First-principles data

Ba$_2$Pb(BO$_3$)$_2$ (space group C2/m) was studied in DFT-r2SCAN, where its volume per atom equals 15 A^3/atom.
ZnSnF6 (space group R-3) was studied in DFT-r2SCAN, where its volume per atom equals 13 A^3/atom. When it is measured, the volume is 13.55 Å³/atom (diffraction).
Within DFT-PBE, Pd$_4$Ga (space group I4/m) is found to have a volume per atom of 15 A^3/atom.
Within DFT-r2SCAN, Sr$_7$NiSn (space group I4/mmm) is found to have a volume per atom of 45 A^3/atom.